crystal	symmetry	system	method	remark	result	lab value
WMoSe<sub>3</sub>Te	P3m1, no. 156	at 1.5 GPa	PBE+D3(BJ)	-	volume change -2.665 %	-
Sc<sub>2</sub>Hf<sub>2</sub>O<sub>5</sub>Se<sub>2</sub>	I4/mmm, no. 139	at 4 GPa	GGA-PBEsol	-	V/N 15.3 A^3/atom	-
YPb<sub>2</sub>TaO<sub>6</sub>	P4/mmm, no. 123	at 12 GPa	GGA-PBE	-	unit-cell parameter a 4.115 Å; lattice constant c 8.225 Å; density 9.300 g cm⁻³; average nearest-neighbor distance ⟨d<sub>NN</sub>⟩ 2.159 Å	-
Ga2PAs	Cm	-	GGA-PBE	doubtful: it includes the strain energy of another functional's geometry	formation energy -0.36 eV/atom	-
wurtzite aluminum phosphide	-	-	GGA-PBE	-	unit-cell parameter a 3.890 Å; lattice constant c 6.386 Å; density 2.299 g cm⁻³; average nearest-neighbor distance ⟨d<sub>NN</sub>⟩ 2.384 Å; smallest separation between any aluminum atom and another atom 2.384 Å	AlP (cubic, F-43m): density 2.4 g/cm³ (300 K)
L12 PtFe3	Pm-3m	-	MACE-MPA-0 (machine-learned potential)	-	V/N 13.1 A^3/atom	volume 12.97 Å³/atom (diffraction)
CoNi<sub>3</sub>Si<sub>4</sub>	Pmc2<sub>1</sub>, no. 26	+1.6% biaxial strain in the (001) plane	SevenNet-l3i5 (machine-learned potential)	-	V/N 12.3 A^3/atom	-
Co<sub>2</sub>NiPtGe<sub>2</sub>Si<sub>2</sub>	I4mm, no. 107	-	GGA-PBEsol	doubtful	mean density of states in a window of roughly ±0.4 eV centred on E<sub>F</sub> 0.527 states/eV per atom	-
Hf2Ti2VN5	I4mm	-	GGA-PBEsol	-	formation energy -1.77 eV/atom	-
ZrCrN<sub>2</sub>	P4/mmm, no. 123	-	GGA-PBEsol	-	frequency of the lowest Γ-point optical mode (negative values denote imaginary frequencies) 158.4 cm^-1	-
Mo<sub>2</sub>SSe<sub>3</sub>	P-3m1, no. 164	-1.5% biaxial strain in the (0001) plane	PBE+D3(BJ)	-	calculated smallest direct gap 1.607 eV	-
chalcopyrite zinc germanium arsenide	I-42d, no. 122	-	HSE03	-	calculated band gap 0.91 eV	band gap 1.15 eV